DFT results

| compound | space group | case | theory | remark | result | measured |
|---|---|---|---|---|---|---|
| barium peroxide | Pa-3 | - | r2SCAN, of the electrons alone, at long wavelengths | - | birefringence 0.000; refractive index 1.801 | BaO2 (I4/mmm): refractive index 1.775 (at 589 nm, middle principal value) |
| LiSc5Cd6 | Immm | - | linear response in r2SCAN | - | dimensionless e-ph coupling constant 0.35 | - |
| CdAsP | I212121 | - | r2SCAN+rVV10 | - | highest AO figure of merit for longitudinal acoustic waves 57.56 10⁻¹⁵ s³/kg; maximum Brillouin figure of merit n⁷p²/(ρv) 1990 10⁻⁹ m² s/kg; orientation-averaged dn/dp 10.69 10⁻³ per GPa; stress-optical constant C_max 116.85 per TPa | - |
| V5Ge3C | P63/mcm | (10-10) surface | r2SCAN | - | specific surface energy 2.0 J m-2 | - |
| Cu2MgSnSe4 | I-42m | - | HSE06 | - | calculated direct gap E_g^dir 0.98 eV | - |
| Tl2Cu2SnTe4 | Fmm2 | - | r2SCAN+rVV10 | - | heat of formation -0.2 eV per atom | - |
| AlTi3N2 | P63/mmc | (20-21) surface | r2SCAN | - | specific surface energy 1.9 J m-2 | - |
| (114)-oriented Li2MgGeTe4 surface | I-42m | - | r2SCAN | - | specific surface energy 0.4 J m-2 | - |
| Heusler Rh2CuSn | Fm-3m | - | r2SCAN | - | density ρ 11.06 g/cc; signed distance to the hull of all other phases (positive above) -88 meV per atom; cohesive energy per atom 4.88 eV per atom; Fermi-level density of states 0.39 per eV per atom | - |
| cubic boron arsenide | F-43m | - | Boltzmann equation in the hybrid HSE06 | - | relative coherence contribution to the lattice thermal conductivity at 300 K (BTE, HSE06) 0.00 %; lattice thermal conductivity anisotropy ratio κ_max/κ_min at 300 K (BTE, HSE06) 1.00; κ_L along the lowest-κ direction at 300 K (HSE06, BTE) 1572.22 W/m-K; average phonon linewidth-to-frequency ratio at 300 K from the Boltzmann transport equation with HSE06 0.00 %; orientation-averaged phonon thermal conductivity at 300 K calculated with the HSE06 hybrid functional 1572.20 W/m-K | thermal conductivity 1160 W/(m K) (295 K, time-domain thermoreflectance) |
| Ca7SiN6 | Pbcn | start: r²SCAN | GW (G0W0 from r2SCAN) | - | calculated E_g 3.1 eV | - |
| CrSnSbO6 | P42nm | - | r2SCAN+U | without LO-TO splitting | maximum zone-center phonon frequency (no LO-TO splitting) 782 cm^-1 | - |
| CaBeSe2 | Fdd2 | - | r2SCAN | - | magnetic moment per atom 0.0 Bohr magnetons per atom | - |
| NbMnCo4 | F-43m | - | r2SCAN | - | volume per atom 12 Å^3/atom | - |
| HfTa5Nb6 | Immm | - | r2SCAN | - | volume per atom 18 Å^3/atom | - |
| KInO2 | R-3m | - | HSE06+D3 | - | heat of formation -1.7 eV per atom | - |